DFT results

Calculations on tetragonal BiTaNa2O6 [P4/mmm, no. 123] with PBE (remark: without LO-TO splitting) yield a highest optical phonon frequency at Γ of 727 cm⁻¹.
Calculations on tetragonal NbKO3 (-2.25% uniaxial strain along [110], other dimensions held) with PBEsol (remark: doubtful) yield a hole eff. mass (directional harmonic avg.) of 1.478 m0.
Calculations on CdCuMnO4 [Cmcm] with PBE+U yield a V/N of 12.9 Å³/atom.
With GW (G₀W₀@PBE), we obtain for hexagonal Na3Sb [P63/mmc, no. 194] a calculated bandgap energy of 1.04 eV. In experiments on Na3Sb (P63/mmc), the band gap is 1.1 eV (hexagonal, n-type photocathode).
With r2SCAN, we obtain for rhombohedral ZnMgO2 [R-3m, no. 166] a relative energy E_rel (reference: Cm structure) of -1.74 meV atom⁻¹.
Calculations on trigonal GeSi2 [P-3m1, no. 164] (-2.4% biaxial strain in the (0001) plane) with PBEsol yield a strain perpendicular to the (0001) plane of 1.107 %.
Calculations on wurtzite ZnS (-1.5% biaxial strain in the (0001) plane) with PBE yield a V/N of 19.8 Å³/atom. When unstrained ZnS (P63mc) is measured, the volume is 19.81 Å³/atom (diffraction).
With HSE06@PBE, we obtain for hexagonal Ga4Se3S [P-6m2, no. 187] a calculated bandgap energy of 1.50 eV.